Simulation summary

PBE0 predicts that TlBr (Fm-3m) (on the lattice of TlCl) has a calculated smallest valence-to-conduction band gap at the same k-point of 2.700 eV. Experiment gives unstrained TlBr (Pm-3m) a smallest direct gap of 3.05 eV (optical).